## Y3Sc3Al2N8 (R3m)
HISS results
volume: 11.6 Å³ per atom

## Ca2PdPt5Al4 intermetallic (#65)
PBEsol results
volume: 17.4 Å³ per atom

## Sc3Lu3P2As3Sb (#8)
PBEsol results
volume: 21.1 Å³ per atom

## TaCo intermetallic (#221), -1% isotropic strain within the (001) plane
SOGGA results
remark: not the ground state
volume: 13.9 Å³ per atom

## TiTa2Si3C6 (#156)
r2SCAN results
volume: 12.1 Å³ per atom

## Sr2PtAuAl12 intermetallic (#139)
PET-OMAD-S (machine-learned potential) results
volume: 20.0 Å³ per atom

## ordered Mg0.5Cd1.5TaPd9 (#107)
PET-OMAD-S (machine-learned potential) results
volume: 15.2 Å³ per atom

## C16H8N2 (#2), at 3 GPa
HSE06+D3 results
volume: 9.0 Å³ per atom
expt.: C16H8N2 (P-1) at ambient pressure: volume = 10.38 Å³/atom (103 K, diffraction)

## LaLiCu2Ni2 intermetallic (#164)
PET-MAD-S 1.6 (machine-learned potential) results
volume: 15.7 Å³ per atom

## ZrPd6Ga intermetallic (#38), +1.5% isotropic strain within the (001) plane
PET-OMAD-S (machine-learned potential) results
volume: 15.3 Å³ per atom

## ordered Hf0.8Ti0.2S0.2Se1.8 (#156)
vdW-DF3-opt1 results
volume: 23.7 Å³ per atom

## Cd5Mg2STe6 (#8), +2% [010] uniaxial strain
PET-OMAD-S (machine-learned potential) results
volume: 32.6 Å³ per atom

## lithium rhenium selenide (Li2ReSe3) (#167)
PBEsol results
volume: 16.6 Å³ per atom

## NiIn2O4 (Fd-3m), spins alternating (001) planes
PBEsol results
volume: 12.6 Å³ per atom

## CsSiN (#129)
LDA results
volume: 28.5 Å³ per atom

## Zr2TiCu3 intermetallic (#123)
r2SCAN results
volume: 16.3 Å³ per atom